Relaxed structures from a DFT study of Bi on S's site in HfS2 (P-3m1)

They can include metastable forms and reference structures, such as a clean host or a free molecule. Learned potentials proposed many of the starting structures, and made any amorphous part.

A periodic cell (BiHf18S35, charge +2, net moment 3 μB), relaxed in HSE06:
54
Lattice="10.8913 0 0 5.4457 9.4321 0 0 0 11.7602" pbc="T T T"
Hf 5.457 3.131 0.059
Hf 7.277 6.298 0.067
Hf 14.518 6.301 0.061
S 3.589 2.108 1.405
S 7.33 2.1 1.397
S 9.101 5.191 1.395
S 12.698 5.197 1.406
S 7.233 8.429 1.397
S 10.904 8.39 1.407
S 14.56 8.439 1.398
S 5.45 5.24 1.464
Bi 10.895 2.109 2.171
S 5.448 1.056 4.412
S 9.074 7.34 4.408
S 12.712 7.34 4.409
S 1.774 1.074 4.46
S 9.118 1.074 4.463
S 10.893 4.148 4.457
S 3.611 4.186 4.455
S 7.284 4.183 4.455
S 5.447 7.367 4.452
Hf 10.894 6.312 5.836
Hf 9.095 9.429 5.84
Hf 12.689 9.426 5.842
Hf 5.447 3.153 5.858
Hf 3.635 6.294 5.856
Hf 7.262 6.294 5.851
Hf 1.837 3.159 5.969
Hf 9.053 3.158 5.97
Hf 5.444 9.409 5.972
S 3.652 2.07 7.311
S 7.242 2.069 7.312
S 5.447 5.246 7.292
S 9.094 5.277 7.308
S 12.692 5.277 7.308
S 7.299 8.386 7.311
S 10.892 8.387 7.279
S 14.486 8.386 7.313
S 10.894 2.1 7.362
S 1.796 1.071 10.313
S 5.45 1.079 10.317
S 9.107 1.063 10.296
S 3.722 4.242 10.282
S 7.184 4.242 10.278
S 10.903 4.162 10.312
S 5.45 7.246 10.279
S 9.064 7.327 10.325
S 12.736 7.323 10.318
Hf 1.956 3.225 11.578
Hf 8.955 3.217 11.565
Hf 5.451 9.289 11.571
Hf 10.902 6.308 11.731
Hf 9.098 9.428 11.728
Hf 12.7 9.427 11.71

A periodic cell (BiHf18S35, charge +1, net moment 2 μB), relaxed in HSE06:
54
Lattice="10.8913 0 0 5.4457 9.4321 0 0 0 11.7602" pbc="T T T"
Hf 5.461 3.133 0.027
Hf 7.275 6.297 0.041
Hf 14.529 6.303 0.036
S 3.574 2.103 1.371
S 7.352 2.103 1.368
S 5.455 5.237 1.449
S 9.11 5.17 1.366
S 12.693 5.173 1.373
S 7.225 8.444 1.364
S 10.907 8.388 1.395
S 14.579 8.453 1.37
Bi 10.895 2.101 2.06
S 5.443 1.048 4.458
S 1.803 1.058 4.509
S 9.081 1.059 4.518
S 3.61 4.187 4.465
S 7.28 4.187 4.465
S 10.888 4.193 4.514
S 9.078 7.346 4.457
S 12.699 7.347 4.46
S 5.445 7.367 4.465
Hf 3.641 0 5.902
Hf 7.244 0.001 5.905
Hf 5.444 3.155 5.879
Hf 3.634 6.293 5.879
Hf 7.257 6.294 5.875
Hf 10.888 6.31 5.905
Hf 1.825 3.159 5.96
Hf 9.058 3.158 5.966
Hf 5.442 9.422 5.966
S 3.652 2.096 7.339
S 7.234 2.095 7.343
S 5.445 5.246 7.31
S 9.067 5.272 7.344
S 12.711 5.271 7.341
S 7.277 8.373 7.342
S 10.886 8.391 7.349
S 14.5 8.372 7.343
S 10.89 2.103 7.369
S 1.847 1.042 10.224
S 9.067 1.039 10.216
S 10.907 4.209 10.231
S 5.457 1.07 10.308
S 3.719 4.237 10.28
S 7.193 4.229 10.27
S 5.449 7.251 10.273
S 9.069 7.322 10.313
S 12.735 7.322 10.312
Hf 1.896 3.182 11.529
Hf 9.022 3.184 11.518
Hf 5.459 9.368 11.515
Hf 10.903 6.3 11.726
Hf 9.1 9.425 11.717
Hf 12.714 9.429 11.707

A periodic cell (BiHf18S35, net moment 1 μB), relaxed in HSE06:
54
Lattice="10.8913 0 0 5.4457 9.4321 0 0 0 11.7602" pbc="T T T"
S 3.585 2.107 1.377
S 7.315 2.104 1.375
S 5.446 5.242 1.416
S 12.699 5.213 1.374
S 9.081 5.255 1.377
S 7.275 8.381 1.375
S 10.911 8.402 1.399
S 14.544 8.414 1.368
Bi 10.848 2.051 1.961
S 5.452 1.046 4.459
S 1.811 1.056 4.517
S 9.089 1.056 4.522
S 3.619 4.187 4.469
S 7.286 4.185 4.469
S 10.897 4.189 4.516
S 9.086 7.346 4.46
S 12.709 7.346 4.46
S 5.45 7.363 4.471
Hf 3.648 0.003 5.902
Hf 7.255 -0.001 5.903
Hf 5.451 3.152 5.881
Hf 3.639 6.292 5.884
Hf 7.267 6.293 5.877
Hf 10.899 6.305 5.901
Hf 1.828 3.155 5.957
Hf 9.073 3.156 5.96
Hf 5.452 9.427 5.962
S 3.66 2.096 7.339
S 7.243 2.094 7.339
S 5.452 5.243 7.309
S 9.076 5.269 7.34
S 12.718 5.268 7.34
S 7.285 8.369 7.34
S 10.895 8.387 7.345
S 14.507 8.371 7.341
S 10.898 2.102 7.372
S 1.846 1.039 10.243
S 10.895 4.235 10.24
S 5.449 1.066 10.303
S 9.078 1.053 10.252
S 3.668 4.204 10.28
S 7.211 4.211 10.268
S 5.444 7.28 10.259
S 9.082 7.341 10.284
S 12.718 7.336 10.296
Hf 1.828 3.165 11.599
Hf 9.052 3.195 11.596
Hf 5.468 9.38 11.589
Hf 7.27 0.004 11.695
Hf 7.264 6.292 11.733
Hf 10.885 6.309 11.741
Hf 14.524 6.293 11.748
Hf 9.082 9.421 11.732
Hf 5.451 3.142 11.759

A periodic cell (BiHf18S35, charge -1), relaxed in HSE06:
54
Lattice="10.8913 0 0 5.4457 9.4321 0 0 0 11.7602" pbc="T T T"
S 3.66 2.096 1.372
S 7.242 2.099 1.375
S 5.448 5.241 1.378
S 9.07 5.272 1.389
S 12.721 5.263 1.378
S 7.288 8.366 1.387
S 10.904 8.393 1.399
S 14.514 8.371 1.378
Bi 10.907 2.107 1.918
S 5.449 1.051 4.447
S 1.796 1.06 4.513
S 9.101 1.063 4.517
S 3.617 4.188 4.466
S 7.282 4.183 4.467
S 10.895 4.18 4.516
S 9.082 7.345 4.456
S 12.71 7.343 4.453
S 5.448 7.362 4.47
Hf 3.642 0.01 5.886
Hf 7.26 0.004 5.88
Hf 5.447 3.15 5.877
Hf 3.637 6.291 5.884
Hf 7.265 6.29 5.876
Hf 10.899 6.3 5.894
Hf 1.824 3.151 5.955
Hf 9.072 3.152 5.959
Hf 5.45 9.429 5.96
S 3.66 2.096 7.334
S 7.236 2.091 7.331
S 5.45 5.24 7.307
S 9.075 5.271 7.336
S 12.716 5.268 7.336
S 7.287 8.368 7.332
S 10.893 8.39 7.325
S 14.501 8.37 7.333
S 10.897 2.103 7.375
S 1.838 1.038 10.271
S 5.451 1.034 10.278
S 9.069 1.044 10.274
S 3.655 4.209 10.267
S 7.263 4.199 10.269
S 10.894 4.217 10.274
S 5.45 7.338 10.27
S 9.092 7.343 10.278
S 12.695 7.347 10.28
Hf 3.634 0 11.732
Hf 7.273 0.005 11.717
Hf 5.445 3.144 11.698
Hf 9.075 3.148 11.694
Hf 12.703 3.14 11.682
Hf 3.631 6.287 11.699
Hf 7.266 6.291 11.695
Hf 10.895 6.289 11.738
Hf 5.45 9.428 11.691

A periodic cell (BiHf18S35, charge +3, net moment 2 μB), relaxed in HSE06:
54
Lattice="10.8913 0 0 5.4457 9.4321 0 0 0 11.7602" pbc="T T T"
Hf 5.472 3.137 0.089
Hf 3.646 6.307 0.101
Hf 7.282 6.297 0.101
S 3.506 2.135 1.37
S 7.328 2.08 1.417
S 12.68 5.101 1.367
S 9.103 5.175 1.41
S 7.221 8.435 1.412
S 10.895 8.381 1.407
S 14.551 8.447 1.419
S 5.454 5.237 1.501
Bi 10.661 1.989 2.422
S 5.453 1.067 4.391
S 9.158 1.101 4.388
S 7.305 4.185 4.444
S 12.719 7.347 4.393
S 5.46 7.389 4.442
S 9.082 7.352 4.4
S 1.791 1.102 4.461
S 3.612 4.186 4.455
S 10.92 4.153 4.461
Hf 3.653 0.012 5.821
Hf 5.458 3.164 5.846
Hf 3.65 6.3 5.841
Hf 7.264 6.296 5.828
Hf 10.902 6.316 5.816
Hf 12.637 9.406 5.836
Hf 1.861 3.175 6.004
Hf 9.071 3.206 5.986
Hf 5.493 9.41 5.983
S 3.678 2.073 7.314
S 7.275 2.059 7.273
S 5.457 5.253 7.277
S 9.104 5.302 7.306
S 12.703 5.304 7.307
S 7.322 8.387 7.306
S 10.899 8.396 7.27
S 14.488 8.428 7.266
S 10.891 2.103 7.357
S 3.785 4.277 10.227
S 1.776 1.049 10.303
S 5.439 1.089 10.338
S 9.102 1.058 10.308
S 10.879 4.146 10.307
S 7.168 4.236 10.302
S 5.438 7.224 10.301
S 9.049 7.315 10.332
S 12.746 7.297 10.341
Hf 2.031 3.26 11.433
Hf 8.948 3.214 11.57
Hf 5.448 9.277 11.569
Hf 10.885 6.296 11.738
Hf 9.082 9.416 11.737
Hf 12.681 9.409 11.696

A periodic cell (BiHf18S35, charge +2, net moment 1 μB), relaxed in HSE06:
54
Lattice="10.8913 0 0 5.4457 9.4321 0 0 0 11.7602" pbc="T T T"
Hf 5.412 3.097 0.068
Hf 7.206 6.267 0.09
Hf 14.465 6.29 0.086
S 3.396 2.106 1.341
S 12.592 5.03 1.342
S 7.268 2.049 1.413
S 9.041 5.134 1.399
S 10.818 8.346 1.406
S 7.151 8.418 1.398
S 14.482 8.421 1.413
S 5.375 5.199 1.487
Bi 10.794 2.051 2.276
S 5.498 1.079 4.43
S 9.201 1.113 4.399
S 9.146 7.373 4.448
S 12.764 7.358 4.432
S 1.887 1.1 4.511
S 3.669 4.206 4.47
S 7.349 4.213 4.456
S 10.976 4.225 4.521
S 5.516 7.391 4.452
Hf 3.71 0.023 5.891
Hf 7.282 0.01 5.852
Hf 5.513 3.181 5.871
Hf 3.703 6.32 5.867
Hf 7.325 6.319 5.858
Hf 10.955 6.339 5.893
Hf 0.096 0.009 5.954
Hf 1.904 3.189 5.996
Hf 9.135 3.215 5.961
S 3.733 2.111 7.345
S 7.33 2.094 7.294
S 5.514 5.272 7.3
S 9.136 5.301 7.338
S 12.779 5.314 7.344
S 7.348 8.398 7.334
S 10.98 8.432 7.326
S 14.56 8.437 7.29
S 10.94 2.116 7.357
S 1.734 0.987 10.237
S 3.721 4.245 10.225
S 10.794 4.152 10.245
S 5.372 1.046 10.335
S 8.995 1.006 10.253
S 7.109 4.188 10.316
S 5.358 7.208 10.322
S 8.979 7.28 10.328
S 12.668 7.272 10.341
Hf 1.922 3.208 11.365
Hf 8.936 3.141 11.567
Hf 16.263 9.33 11.561
Hf 10.813 6.259 11.737
Hf 9.009 9.383 11.732
Hf 12.618 9.382 11.711

A periodic cell (BiHf18S35, charge +5), relaxed in DD-RSH-CAM:
54
Lattice="10.8913 0 0 5.4457 9.4321 0 0 0 11.7602" pbc="T T T"
Hf 7.124 6.399 -0.001
Hf 14.395 6.359 0.162
S 7.251 2.208 1.233
S 8.971 5.178 1.226
S 7.067 8.495 1.346
S 3.457 2.201 1.361
S 12.539 5.184 1.384
S 5.376 5.275 1.446
S 10.815 8.432 1.36
S 14.488 8.568 1.367
Bi 9.352 2.977 2.943
S 5.664 0.947 4.408
S 1.919 0.992 4.445
S 3.767 4.067 4.439
S 9.281 7.194 4.416
S 5.63 7.283 4.441
S 7.562 4.021 4.475
S 12.823 7.266 4.479
S 9.232 0.977 4.617
S 11.024 4.093 4.613
Hf 9.237 9.345 5.737
Hf 3.796 6.203 5.827
Hf 5.536 2.998 5.87
Hf 7.445 6.282 5.868
Hf 2.041 3.033 5.971
Hf 11.062 6.272 6
Hf 5.671 9.3 5.973
Hf 12.789 9.291 5.991
Hf 9.241 3.041 6.351
S 5.653 5.119 7.207
S 3.824 1.938 7.319
S 12.888 5.154 7.324
S 7.496 8.295 7.32
S 14.682 8.287 7.318
S 7.318 1.983 7.43
S 9.205 5.244 7.435
S 10.966 8.342 7.374
S 11.138 1.961 7.457
S 6.94 4.384 10.096
S 9.014 1.092 10.216
S 10.826 4.206 10.237
S 3.608 4.37 10.213
S 5.284 7.242 10.214
S 1.669 1.137 10.313
S 5.331 1.137 10.286
S 12.682 7.342 10.286
S 8.951 7.382 10.295
Hf 8.734 3.337 11.189
Hf 1.915 3.317 11.485
Hf 16.229 9.259 11.456
Hf 7.139 0.013 11.628
Hf 10.821 6.383 11.643
Hf 3.53 0.054 11.722
Hf 5.287 3.206 11.734

A periodic cell (BiHf18S35, charge +4, net moment 1 μB), relaxed in DD-RSH-CAM:
54
Lattice="10.8913 0 0 5.4457 9.4321 0 0 0 11.7602" pbc="T T T"
Hf 7.132 6.382 0.004
Hf 14.398 6.362 0.148
S 7.276 2.205 1.249
S 8.986 5.157 1.235
S 3.468 2.187 1.39
S 12.537 5.217 1.405
S 10.815 8.429 1.367
S 7.087 8.477 1.378
S 14.458 8.553 1.401
S 5.371 5.279 1.453
Bi 9.507 2.881 2.73
S 5.638 0.963 4.416
S 3.759 4.089 4.448
S 9.253 7.213 4.419
S 5.608 7.278 4.45
S 1.92 0.993 4.454
S 7.532 4.038 4.495
S 12.829 7.264 4.463
S 9.248 0.974 4.566
S 11.037 4.08 4.56
Hf 9.226 9.352 5.771
Hf 5.567 3.05 5.861
Hf 3.785 6.207 5.853
Hf 7.417 6.232 5.859
Hf 11.047 6.26 5.947
Hf 12.793 9.308 5.946
Hf 2.031 3.038 5.975
Hf 5.662 9.305 5.976
Hf 9.217 3.055 6.248
S 3.823 1.959 7.32
S 5.61 5.146 7.265
S 12.859 5.162 7.323
S 7.478 8.286 7.323
S 10.986 8.328 7.343
S 14.664 8.306 7.318
S 7.333 1.983 7.402
S 11.105 1.979 7.43
S 9.214 5.231 7.404
S 6.955 4.36 10.134
S 9.006 1.048 10.197
S 10.859 4.239 10.207
S 1.668 1.134 10.33
S 5.329 1.132 10.302
S 3.578 4.341 10.264
S 5.286 7.296 10.258
S 12.677 7.346 10.288
S 8.947 7.386 10.308
Hf 8.811 3.297 11.178
Hf 16.231 9.311 11.547
Hf 7.143 0.018 11.64
Hf 12.759 3.295 11.56
Hf 10.818 6.383 11.649
Hf 3.528 0.061 11.743
Hf 5.306 3.21 11.746

A periodic cell (BiHf18S35, charge +3), relaxed in DD-RSH-CAM:
54
Lattice="10.8913 0 0 5.4457 9.4321 0 0 0 11.7602" pbc="T T T"
Hf 3.535 0.058 0.006
Hf 7.14 6.369 0.009
Hf 14.415 6.353 0.137
S 7.343 2.21 1.209
S 9.016 5.097 1.191
S 3.489 2.171 1.415
S 12.535 5.24 1.424
S 10.83 8.418 1.367
S 7.112 8.456 1.409
S 14.434 8.54 1.422
S 5.379 5.274 1.465
Bi 9.659 2.791 2.484
S 5.606 0.98 4.431
S 9.222 7.24 4.439
S 1.912 0.998 4.479
S 9.248 0.961 4.541
S 3.745 4.103 4.469
S 7.46 4.077 4.511
S 11.055 4.087 4.534
S 5.585 7.285 4.472
S 12.827 7.269 4.458
Hf 9.212 9.367 5.816
Hf 5.566 3.075 5.879
Hf 3.766 6.213 5.879
Hf 7.388 6.218 5.877
Hf 11.033 6.252 5.919
Hf 12.797 9.33 5.919
Hf 2.003 3.054 5.994
Hf 5.629 9.322 5.993
Hf 9.195 3.072 6.128
S 3.804 1.981 7.345
S 5.572 5.165 7.31
S 12.839 5.18 7.342
S 7.453 8.295 7.343
S 10.996 8.324 7.333
S 14.637 8.311 7.336
S 7.352 1.997 7.378
S 11.055 2.008 7.416
S 9.212 5.214 7.377
S 6.953 4.353 10.141
S 9.014 0.983 10.161
S 10.917 4.268 10.162
S 1.683 1.124 10.346
S 5.327 1.123 10.316
S 3.555 4.307 10.316
S 5.298 7.337 10.306
S 12.691 7.338 10.285
S 8.947 7.383 10.318
Hf 8.88 3.261 11.087
Hf 7.155 0.015 11.632
Hf 12.706 3.262 11.634
Hf 10.829 6.376 11.641
Hf 16.24 9.371 11.631
Hf 5.326 3.212 11.751

A periodic cell (BiHf18S35, charge +2, net moment 3 μB), relaxed in DD-RSH-CAM:
54
Lattice="10.8913 0 0 5.4457 9.4321 0 0 0 11.7602" pbc="T T T"
Hf 5.457 3.131 0.062
Hf 7.278 6.298 0.07
Hf 14.519 6.301 0.065
S 3.585 2.108 1.407
S 7.335 2.101 1.399
S 9.103 5.187 1.398
S 12.696 5.193 1.408
S 7.232 8.433 1.4
S 10.904 8.391 1.409
S 14.562 8.443 1.4
S 5.451 5.24 1.471
Bi 10.895 2.11 2.179
S 5.448 1.058 4.409
S 9.073 7.34 4.406
S 12.713 7.339 4.406
S 1.772 1.075 4.457
S 9.12 1.075 4.461
S 10.893 4.146 4.455
S 3.608 4.183 4.453
S 7.287 4.181 4.453
S 5.447 7.369 4.45
Hf 10.895 6.312 5.835
Hf 9.095 9.43 5.839
Hf 12.689 9.426 5.84
Hf 5.446 3.154 5.858
Hf 3.636 6.292 5.856
Hf 7.261 6.293 5.851
Hf 1.835 3.158 5.972
Hf 9.054 3.158 5.974
Hf 5.444 9.41 5.975
S 3.653 2.07 7.315
S 7.241 2.069 7.316
S 5.447 5.245 7.296
S 9.094 5.279 7.311
S 12.692 5.279 7.312
S 7.3 8.386 7.315
S 10.892 8.387 7.28
S 14.485 8.385 7.316
S 10.894 2.1 7.369
S 1.799 1.069 10.303
S 5.45 1.081 10.315
S 9.104 1.062 10.287
S 3.723 4.243 10.28
S 7.183 4.242 10.276
S 10.903 4.165 10.302
S 5.45 7.245 10.277
S 9.062 7.326 10.321
S 12.737 7.322 10.316
Hf 1.953 3.222 11.573
Hf 8.959 3.217 11.56
Hf 5.451 9.292 11.566
Hf 10.9 6.308 11.73
Hf 9.097 9.428 11.727
Hf 12.701 9.427 11.709

A periodic cell (BiHf18S35, charge +1, net moment 2 μB), relaxed in DD-RSH-CAM:
54
Lattice="10.8913 0 0 5.4457 9.4321 0 0 0 11.7602" pbc="T T T"
Hf 5.461 3.133 0.029
Hf 7.276 6.298 0.043
Hf 14.528 6.303 0.038
S 3.57 2.103 1.374
S 7.356 2.104 1.371
S 9.111 5.167 1.369
S 12.692 5.17 1.377
S 7.223 8.447 1.367
S 10.906 8.388 1.399
S 14.582 8.456 1.372
S 5.455 5.237 1.455
Bi 10.894 2.1 2.066
S 5.443 1.047 4.455
S 1.799 1.06 4.506
S 9.085 1.06 4.515
S 3.608 4.186 4.462
S 7.282 4.186 4.463
S 10.888 4.19 4.51
S 9.079 7.347 4.454
S 12.698 7.348 4.457
S 5.444 7.369 4.463
Hf 3.639 0.002 5.902
Hf 7.246 0.001 5.905
Hf 5.444 3.155 5.878
Hf 3.633 6.293 5.878
Hf 7.257 6.294 5.875
Hf 10.889 6.308 5.904
Hf 1.824 3.159 5.964
Hf 9.059 3.158 5.97
Hf 5.442 9.423 5.97
S 3.653 2.096 7.344
S 7.232 2.095 7.347
S 5.445 5.246 7.313
S 9.066 5.273 7.348
S 12.712 5.272 7.345
S 7.278 8.372 7.346
S 14.499 8.371 7.347
S 10.891 2.103 7.375
S 10.886 8.391 7.351
S 1.849 1.041 10.216
S 9.065 1.038 10.21
S 10.908 4.212 10.225
S 5.456 1.071 10.306
S 3.722 4.238 10.277
S 7.19 4.231 10.266
S 5.449 7.247 10.269
S 9.068 7.321 10.309
S 12.736 7.321 10.309
Hf 1.896 3.182 11.524
Hf 9.022 3.186 11.512
Hf 5.46 9.367 11.508
Hf 10.903 6.3 11.726
Hf 9.099 9.425 11.717
Hf 12.714 9.428 11.708

A periodic cell (BiHf18S35, net moment 1 μB), relaxed in DD-RSH-CAM:
54
Lattice="10.8913 0 0 5.4457 9.4321 0 0 0 11.7602" pbc="T T T"
Hf 5.45 3.141 0
S 3.583 2.107 1.382
S 7.318 2.105 1.378
S 5.446 5.242 1.42
S 12.699 5.211 1.378
S 9.082 5.252 1.381
S 7.272 8.384 1.379
S 10.912 8.402 1.403
S 14.547 8.417 1.371
Bi 10.85 2.051 1.973
S 5.451 1.046 4.455
S 1.807 1.057 4.513
S 9.094 1.058 4.519
S 3.616 4.186 4.465
S 7.288 4.184 4.466
S 10.897 4.185 4.513
S 9.087 7.346 4.456
S 12.709 7.346 4.456
S 5.45 7.365 4.467
Hf 3.645 0.004 5.901
Hf 7.256 0 5.902
Hf 5.451 3.152 5.88
Hf 3.639 6.292 5.884
Hf 7.267 6.293 5.876
Hf 10.899 6.303 5.9
Hf 1.827 3.155 5.96
Hf 9.074 3.156 5.963
Hf 5.453 9.427 5.966
S 3.661 2.096 7.344
S 7.241 2.094 7.343
S 5.452 5.243 7.312
S 9.075 5.271 7.345
S 12.719 5.269 7.345
S 7.285 8.368 7.345
S 10.895 8.387 7.346
S 14.507 8.37 7.346
S 10.898 2.102 7.379
S 1.847 1.039 10.237
S 9.077 1.052 10.245
S 10.896 4.237 10.234
S 5.449 1.065 10.3
S 3.669 4.205 10.274
S 7.208 4.212 10.263
S 5.444 7.278 10.254
S 9.082 7.34 10.28
S 12.717 7.335 10.292
Hf 1.83 3.166 11.595
Hf 9.05 3.197 11.589
Hf 5.468 9.378 11.581
Hf 7.271 0.004 11.694
Hf 7.265 6.293 11.734
Hf 10.884 6.309 11.743
Hf 14.523 6.294 11.748
Hf 9.081 9.42 11.733

A periodic cell (BiHf18S35, charge -1), relaxed in DD-RSH-CAM:
54
Lattice="10.8913 0 0 5.4457 9.4321 0 0 0 11.7602" pbc="T T T"
S 3.658 2.096 1.374
S 7.245 2.1 1.376
S 5.448 5.241 1.381
S 9.07 5.272 1.394
S 12.721 5.261 1.382
S 7.288 8.366 1.391
S 10.903 8.392 1.403
S 14.517 8.373 1.38
Bi 10.907 2.107 1.931
S 5.448 1.05 4.444
S 12.709 7.342 4.449
S 1.792 1.062 4.51
S 9.105 1.065 4.514
S 3.614 4.187 4.465
S 7.286 4.183 4.467
S 10.894 4.177 4.512
S 9.082 7.344 4.451
S 5.448 7.365 4.468
Hf 3.638 0.009 5.885
Hf 7.263 0.005 5.878
Hf 5.447 3.152 5.877
Hf 3.637 6.291 5.885
Hf 7.266 6.293 5.877
Hf 10.898 6.297 5.893
Hf 1.821 3.151 5.959
Hf 9.074 3.151 5.964
Hf 5.45 9.429 5.966
S 3.661 2.095 7.337
S 7.235 2.09 7.335
S 5.451 5.242 7.311
S 9.074 5.272 7.341
S 12.716 5.269 7.341
S 7.287 8.368 7.34
S 10.894 8.39 7.326
S 14.5 8.37 7.339
S 10.897 2.102 7.384
S 1.84 1.038 10.265
S 5.451 1.034 10.275
S 9.069 1.045 10.271
S 3.657 4.21 10.261
S 7.261 4.199 10.262
S 10.895 4.218 10.267
S 5.449 7.336 10.263
S 9.092 7.342 10.275
S 12.694 7.346 10.276
Hf 3.634 -0.001 11.732
Hf 7.272 0.004 11.718
Hf 1.816 3.143 11.674
Hf 5.445 3.144 11.698
Hf 9.072 3.153 11.688
Hf 3.63 6.287 11.7
Hf 7.265 6.291 11.695
Hf 10.894 6.287 11.739
Hf 5.452 9.422 11.683

A periodic cell (BiHf18S35, charge +3, net moment 2 μB), relaxed in DD-RSH-CAM:
54
Lattice="10.8913 0 0 5.4457 9.4321 0 0 0 11.7602" pbc="T T T"
Hf 5.473 3.135 0.094
Hf 3.644 6.308 0.106
Hf 7.282 6.296 0.104
S 3.501 2.135 1.373
S 7.335 2.079 1.421
S 12.678 5.097 1.371
S 9.106 5.17 1.413
S 7.219 8.439 1.413
S 10.896 8.382 1.409
S 14.555 8.454 1.422
S 5.453 5.235 1.507
Bi 10.662 1.991 2.425
S 5.453 1.067 4.388
S 9.158 1.1 4.387
S 7.307 4.184 4.442
S 12.719 7.347 4.389
S 5.459 7.391 4.441
S 9.082 7.351 4.395
S 1.788 1.104 4.458
S 10.919 4.149 4.457
S 3.61 4.185 4.453
Hf 3.652 0.011 5.819
Hf 5.458 3.165 5.846
Hf 3.65 6.3 5.841
Hf 7.265 6.297 5.828
Hf 10.902 6.314 5.814
Hf 12.638 9.406 5.836
Hf 1.86 3.175 6.007
Hf 9.073 3.205 5.989
Hf 5.493 9.411 5.986
S 3.679 2.071 7.317
S 7.273 2.058 7.278
S 5.458 5.254 7.282
S 9.104 5.303 7.31
S 12.702 5.306 7.311
S 7.323 8.387 7.311
S 10.898 8.395 7.271
S 14.487 8.427 7.272
S 10.892 2.103 7.364
S 3.787 4.278 10.229
S 1.78 1.047 10.292
S 5.439 1.091 10.335
S 9.1 1.056 10.297
S 10.879 4.15 10.296
S 7.165 4.236 10.3
S 5.437 7.221 10.3
S 9.047 7.314 10.33
S 12.748 7.297 10.338
Hf 2.027 3.258 11.429
Hf 8.951 3.213 11.563
Hf 5.45 9.281 11.561
Hf 10.885 6.296 11.738
Hf 9.082 9.417 11.736
Hf 12.682 9.41 11.695

A periodic cell (BiHf18S35, charge +2, net moment 1 μB), relaxed in DD-RSH-CAM:
54
Lattice="10.8913 0 0 5.4457 9.4321 0 0 0 11.7602" pbc="T T T"
Hf 5.412 3.097 0.073
Hf 7.206 6.267 0.094
Hf 14.466 6.29 0.091
S 3.391 2.107 1.343
S 12.589 5.024 1.343
S 7.275 2.049 1.415
S 9.043 5.13 1.401
S 10.819 8.346 1.41
S 7.148 8.422 1.4
S 14.486 8.427 1.415
S 5.375 5.198 1.495
Bi 10.796 2.053 2.28
S 5.498 1.079 4.428
S 9.203 1.114 4.399
S 5.516 7.393 4.45
S 9.147 7.373 4.446
S 12.764 7.358 4.429
S 1.884 1.103 4.508
S 3.667 4.205 4.467
S 7.351 4.211 4.454
S 10.977 4.221 4.518
Hf 3.708 0.025 5.891
Hf 7.283 0.01 5.852
Hf 5.513 3.181 5.871
Hf 3.703 6.319 5.866
Hf 7.325 6.319 5.857
Hf 10.956 6.337 5.894
Hf 0.096 0.01 5.957
Hf 1.904 3.19 6
Hf 9.136 3.215 5.965
S 7.329 2.094 7.298
S 5.514 5.273 7.303
S 9.135 5.303 7.343
S 12.78 5.316 7.35
S 7.349 8.396 7.338
S 10.979 8.431 7.328
S 14.559 8.436 7.294
S 3.734 2.112 7.35
S 10.94 2.116 7.364
S 1.739 0.983 10.227
S 8.993 1.005 10.243
S 3.723 4.246 10.225
S 10.793 4.157 10.235
S 5.372 1.048 10.334
S 7.104 4.191 10.312
S 5.357 7.202 10.318
S 8.976 7.279 10.326
S 12.67 7.27 10.339
Hf 1.918 3.205 11.358
Hf 8.935 3.143 11.557
Hf 16.264 9.328 11.55
Hf 10.813 6.259 11.738
Hf 9.009 9.382 11.733
Hf 12.619 9.382 11.711
